According to LDA, Si5Ge3Sn2 [R3m] (-2.4% uniaxial strain along [0001]) has a volume of 22.4 Å³/atom.
At the PET-OMAD-S (machine-learned potential) level, Rb2TlSbCl6 [Fm-3m] shows a volume of 34.7 Å³/atom.
At the PBE level, Na3AuO [Pm-3m, No. 221] shows a volume of 19.7 Å³/atom.
At the PBEsol level, ordered Cd0.5Zn0.5O [R3m, No. 160] (at 2 GPa) shows a volume of 13.7 Å³/atom.
According to PET-OMat-S (machine-learned potential), ordered Hf0.25Ti0.75Se2 [P-4m2, No. 115] (at 1 GPa) has a volume of 22.1 Å³/atom.
According to AM05, titanium monosilicide (TiSi) [Cmmm, No. 65] (-0.8% equibiaxial strain in (010)) has a volume of 13.9 Å³/atom.
According to SevenNet-l3i5 (machine-learned potential), YScGaN3 [Imm2, No. 44] has a volume of 12.2 Å³/atom.
At the r2SCAN+rVV10 level, WReTe4 [P-6m2, No. 187] (at 3 GPa) shows a volume of 24.4 Å³/atom.
According to PBEsol, HfSiC2 [P63mc, No. 186] has a volume of 12.9 Å³/atom.
At the MACE-MPA-0 (machine-learned potential) level, LaYSc2O6 [P-3m1, No. 164] (-0.5% equibiaxial strain in (0001)) shows a volume of 14.5 Å³/atom.
According to r2SCAN, Nb3RuCN2 [I4mm, No. 107] (at 2 GPa) has a volume of 11.7 Å³/atom.
Measurements on Ta (P-421m) find a volume of 18.41 Å³/atom (diffraction). According to PET-OMat-S (machine-learned potential), Ta [Pm-3n] has a volume of 18.6 Å³/atom.
At the r2SCAN level, ordered In0.8Ga0.2Sb [Imm2, No. 44] (+1.2% strain applied along the [001] axis) shows a volume of 34.0 Å³/atom.
At the PET-OMat-S (machine-learned potential) level, MnFeCo3Pd3 [Pmmm, No. 47] shows a volume of 13.1 Å³/atom.
According to r2SCAN, InBP2 [P-4m2] has a volume of 17.9 Å³/atom.
At the PET-OMAD-S (machine-learned potential) level, cesium azide (CsN3) [P4/mmm, No. 123] shows a volume of 21.9 Å³/atom.
According to WC, TaTiAl2 [I4/mmm, No. 139] has a volume of 16.0 Å³/atom.
At the PBEsol level, ordered In0.2Ga0.6Al0.2As [Imm2, No. 44] (Imm2 ordering, 20% unlike pairs) shows a volume of 23.8 Å³/atom.
At the r2SCAN level, Mg2PdIn [F-43m, No. 216] shows a volume of 18.2 Å³/atom.
When TaSe2 (P63/mmc) is measured, the volume is 21.58 Å³/atom (diffraction). According to r2SCAN+rVV10, 3R-tantalum diselenide [R3m, No. 160] has a volume of 22.3 Å³/atom.
At the PBE+D3(BJ) level, SnCdO2 [P4mm, No. 99] shows a volume of 16.7 Å³/atom.
According to PET-MAD-S 1.6+D3(BJ) (machine-learned potential), ordered GaTe0.5Se0.5 [P-6m2, No. 187] (at 3 GPa) has a volume of 25.0 Å³/atom.
At the PBEsol level, ordered Mg1.5Zn1.5Ga2N4 [C2, No. 5] shows a volume of 11.7 Å³/atom.
In the lab, Sb (R-3m) shows a volume of 30.14 Å³/atom (diffraction). According to PBE, gray antimony (Sb) has a volume of 31.5 Å³/atom.